First-principles data

compound & symmetry & case & functional & remark & result & expt. \\
\hline
Zr$_8$C$_3$N$_5$ & Cm & Si$_\text{C}$ (site 2 of 3), 1 in 9 & PBEsol & - & density of states N(E) averaged over approximately E$_F$ ± 0.4 eV 0.285 states/eV per atom & - \\
KAgO & I4/mmm & - & PBEsol & - & theoretical largest energy gap near the Fermi level 1.549 eV; theoretical E$_{gap}$ (HOMO-LUMO) 1.549 eV & - \\
Na3TaNb2O9 & Amm2 & - & MACE-MPA-0+D3(BJ) (machine-learned potential) & - & V/N 12.7 Å³/atom & - \\
CaSbAsO$_6$ & P312 & - & PBEsol & - & transverse acoustic velocity v$_T$ in polycrystalline form 3.463 km/s; elastic Debye temperature θ$_D$ 495.2 K & - \\
BiSb$_3$SeTe$_5$ & - & isolated sheet & HSE06@PBE & - & VBM depth below vacuum 5.07 eV & - \\
ordered CoGe$_{0.5}$Si$_{0.5}$(100) & P2$_1$ & 13.6 Å film & PBEsol & doubtful: it includes the strain energy of another functional's geometry & surface energy 1.80 J/m2 & - \\
MgCdHgZnTe4 & I-4 & - & PBE & - & V/N 33.9 Å³/atom & - \\
Ge$_2$SbBiS$_5$ & P3m1 & isolated sheet, 2 layers & LDA & doubtful & EA 5.19 eV & - \\
ordered AlAs$_{0.25}$Sb$_{0.75}$ & R3m & Sn$_\text{Sb}$ (site 3 of 3), under +3% of biaxial strain in the (0001) plane ({111} on the underlying cubic axes), 1 in 12 & PBEsol & - & theoretical E$_{gap}$ (HOMO-LUMO) 0.000 eV & - \\
stishovite (SiO$_2$) & P4$_2$/mnm & (100) slab, 6.4 Å film & MS2 & - & EA 4.00 eV & SiO2 (phase not stated): electron affinity 0.9 eV \\
sulvanite-type Cu$_3$NbS$_4$ & - & V$_\text{Nb}^{0}$, 32-atom cell & PBEsol & - & mean outward relaxation of the nearest neighbours around the defect -0.143 Å; largest displacement of a host atom 0.156 Å & - \\
tetragonal rutile VO$_2$(100) & - & 6.8 Å film & PBEsol & doubtful: differences from other cells or methods may come from unequal k-meshes, smearings or other settings & largest local spin magnetic moment μ$_{spin}$ 1.071 μ_B & - \\
SrAlGe & P$\bar{6}$m2 & Al$_\text{Ge}^{0}$, 24-atom cell & SCAN & - & density of states N(E) averaged over approximately E$_F$ ± 0.4 eV 0.357 states/eV per atom & - \\
Hg$_3$STe$_2$ & P3m1 & Hg$_\text{S}^{0}$, 24-atom cell, from the pure elements & MACE-MPA-0 (machine-learned potential) & - & formation energy E$_f$ 0.97 eV & - \\
alpha-GeSe & Pnma & sheet, 4 layers & HSE06@PBE & - & theoretical bandgap 1.52 eV & GeSe (Pnma): band gap 1.26 eV (nanostructure, 4 layers, diffuse reflectance) \\
hexagonal GaTe & P6$_3$/mmc & isolated sheet, 2 layers & LDA & - & theoretical smallest direct gap 1.281 eV & GaTe (P63/mmc): smallest direct gap 1.45 eV (film, optical transmission) \\
MgTiO$_3$(001) & C2/m & 5.9 Å film & PBE & - & VBM depth below vacuum 6.67 eV & - \\
Al$_2$GaP$_2$As(11$\bar{2}$0) & P3m1 & 7.8 Å film & PBEsol & - & theoretical smallest direct gap 1.400 eV & - \\
HfZrVN$_3$ & P3m1 & - & PBE & doubtful & lowest optical-branch frequency at the BZ center (negative for an imaginary mode) 119.5 cm-1 & - \\
3R-MoS$_2$ & - & isolated sheet, 3 layers & LDA & doubtful & VBM depth below vacuum 5.36 eV & MoS2 (2H monolayer, P63/mmc): ionisation energy 6.02 eV (monolayer, UPS) \\
hcp Ag & P63/mmc & - & LDA & - & V/N 16.4 Å³/atom & volume 17.81 Å³/atom (diffraction) \\
ordered Hf$_{0.25}$Zr$_{0.75}$O$_2$ & Pmm2 & vanadium replacing zirconium (site 2 of 2), 1 in 6 & RPBE & - & net μ$_{spin}$ per cell 1 μ_B; largest local spin magnetic moment μ$_{spin}$ 0.933 μ_B & - \\
Zr3PtS8 & R-3m & neutral Pt-on-Zr antisite, 24-atom cell, from the pure elements & PBE & - & formation energy E$_f$ 3.90 eV & - \\
AgTaS$_3$(110) & Cmcm & 13.2 Å film & r2SCAN & doubtful: it includes the strain energy of another functional's geometry & surface energy 0.88 J/m2 & - \\
Ga$_2$AlBN$_4$ & Pm & Al$_\text{Ga}^{0}$ (site 2 of 2), 32-atom cell, from the pure elements & LAK & doubtful: it includes the strain energy of another functional's geometry & formation energy E$_f$ -1.88 eV & - \\
ordered W$_{0.5}$Mo$_{0.5}$S$_{1.5}$Se$_{0.5}$ & P3m1 & Fe$_\text{Mo}$, 1 in 4 & PBE+D3(BJ) & - & a-axis lattice constant 3.184 Å; c-axis length 12.19 Å; average bond length at the dopant site (6 nearest neighbors) 2.334 Å; volumetric strain based on volume per atom -0.489 % & - \\
ordered Ga$_{0.75}$Al$_{0.125}$In$_{0.125}$N & Cm & - & LDA & - & electron band mass 0.17 m₀ & - \\
InTeI & P21/c & sheet, 2 layers & r2SCAN+D3(BJ) & - & average nearest-neighbor distance 2.755 Å; vertical height h between the lowest and highest atoms 12.15 Å; average spacing between neighboring layers 7.234 Å & - \\
rock-salt YAs & Fm-3m & - & LDA & - & V/N 23.2 Å³/atom & volume 24.21 Å³/atom (diffraction) \\
ordered Ga$_{0.2}$Al$_{0.8}$P & Cm & V$_\text{P}^{0}$ (site 2 of 5), 30-atom cell, from the pure elements & r2SCAN+D3(BJ) & doubtful: it includes the strain energy of another functional's geometry & formation energy E$_f$ 4.32 eV & - \\
ordered Sn$_{0.5}$Ge$_{0.5}$O$_2$ & Cmmm & - & revTPSS & - & theoretical bandgap 1.17 eV & - \\
C54 TiSi$_2$(100) & - & 7.2 Å film & PBEsol & - & electron work function 3.92 eV & TiSi2 (Fddd): work function 3.95 eV \\